Computed values

MgCN₂ (space group No. 194), shear strain of +0.75% between the [11̄00] and [112̄0] directions by B1WC → computed Eg^dir 5.283 eV
Cd₄BeMgSe₂Te₄ (space group No. 5), under uniaxial strain of -1% in the [010] direction by PBE0 → computed Eg^dir 2.408 eV
BeMgGe₂P₄ (space group No. 82), -1% (110) biaxial strain by MS2 → computed Eg^dir 1.552 eV
Sn₂Pb₃MgSe₆ (space group No. 12), under an applied pressure of 4 GPa by PBE0 (remark: doubtful: the k-mesh, or the interpolation on it, may be too coarse) → computed Eg^dir 0.733 eV
InRhF6 (space group R-3) by r2SCAN0 → computed Eg^dir 5.359 eV
CaBi2O6 (space group P-31m), +1% biaxial strain in the (0001) plane by hybrid DFT (HSE06) → computed Eg^dir 2.858 eV, E_strain 2.329 meV/atom, mean in-plane stress σ∥ (positive = tensile) 2.525 GPa
TaBa₂ScO₆ (space group No. 38), at the lattice parameters of ScPb₂TaO₆ by SCAN → computed Eg^dir 1.988 eV; vs measured: unstrained TaBa2ScO6 (Fm-3m): band gap 4.66 eV (powder, diffuse reflectance)
F (space group No. 176), under an applied pressure of 1 GPa by GW (G₀W₀@PBEsol) → computed Eg^dir 10.66 eV
GaYF₆ (space group No. 225), -2% (001) biaxial strain by DFT (r2SCAN) → computed Eg^dir 7.770 eV
Mg₂BrI₃ (space group No. 6) by HSE06+D3 → computed Eg^dir 4.561 eV
RbLiZnO2 (space group P3m1), on the lattice of KLiZnO2 by B1WC → computed Eg^dir 3.471 eV
SnBaF₆ (space group No. 166) by DD-r2SCANH → computed Eg^dir 11.02 eV
Al₃InAs₄ (space group No. 25) by HISS → computed Eg^dir 2.261 eV
PbSrN₂ (space group No. 122) by GLLB-SC → computed Eg^dir 1.178 eV
2H-SnS₂, shear strain of +1.5% between the [112̄0] and [11̄00] directions by HSE06+D3(BJ) → computed Eg^dir 2.765 eV; vs measured: unstrained SnS2 (CdI2 type, P-3m1): smallest direct gap 2.88 eV (single crystal, forbidden direct transitions, optical absorption)
SnBe₂SiAs₄ (space group No. 82), ε_biax = +1.6% in the (110) plane, all other strains zero by GW (G₀W₀@r2SCAN) → computed Eg^dir 1.614 eV